Simulation summary

K₂SbNbO₆ [P4/mmm], pressurized to 10 GPa / GGA-PBEsol / calculated band gap Eg 1.20 eV
CoCuAl₅ [Cm], uniaxially strained by +2.4% along [010], zero transverse strain / GGA-PBEsol / calculated band gap Eg 0.00 eV
PbSn₄S₅ [I4/mmm], keeping the PbSn₄Se₅ lattice / HSE / calculated band gap Eg 0.35 eV
HfTiZr₂O₈ [I4̄2m] / GW (G0W0@PBE) / calculated band gap Eg 5.34 eV
YTaO₄ (yttrium orthotantalate) [P4̄m2], pressurized to 6 GPa / optB88-vdW (remark: doubtful: the cell isn't fully relaxed) / calculated band gap Eg 2.40 eV [experimental value: YTaO4 (P2/c): optical gap 5.1 eV (at an unstated temperature, from absorption and luminescence, on a powder)]
ordered Al₀.₇₅In₀.₂₅As [P4̄3m] / GW (G0W0@PBE) / calculated band gap Eg 1.98 eV
InGaAl₂Sb₄ [P3m1], -3% (0001) biaxial strain / GGA-PBEsol (remark: doubtful: the gap is so narrow that the bands may be crossed or inverted) / calculated band gap Eg 0.10 eV
InAlN2 [P3m1], +2.4% shear strain between [1-100] and [0001] / HSE06@PBE / calculated band gap Eg 1.23 eV [experimental value: Al0.5In0.5N (alloy, wurtzite, P63mc): optical gap 2.56 eV (film, sputtered on sapphire, degenerate n-type 10^20-10^21 cm-3, Burstein-Moss shifted)]
orthorhombic strontium dihydride, -1.2% (001) biaxial strain / HSE06@PBE / calculated band gap Eg 4.18 eV
Zr₃Si₃N₈ [R3], +1.2% (0001) biaxial strain / r²SCAN / calculated band gap Eg 2.83 eV
ordered Ga₀.₇₅Al₀.₂₅N [Pm], Pm-ordered, unlike-pair fraction 38% / GGA-PBEsol / calculated band gap Eg 2.36 eV [experimental value: Ga0.75Al0.25N (alloy, P63mc): band gap 3.95 eV (film, 106 nm, 300 K, spectroscopic ellipsometry)]
FeCoB [Pbcm], +0.75% uniaxial strain along [001] / GGA-PBE / calculated band gap Eg 0.00 eV
HfSi₃O₈ [Fmm2], pressurized to 1.5 GPa / HSE06@PBE / calculated band gap Eg 6.53 eV
HfPtS₄ [P2/m] / HSE / calculated band gap Eg 1.32 eV
CuPt-ordered Ga2PAs [R3m], +2.4% uniaxial strain along [0001] / r²SCAN / calculated band gap Eg 1.02 eV [experimental value: unstrained GaP0.5As0.5 (alloy, F-43m): band gap 2.05 eV]
Sc2MnS4 [Fd-3m], +1.6% uniaxial strain along [001] / GGA-PBE / calculated band gap Eg 0.61 eV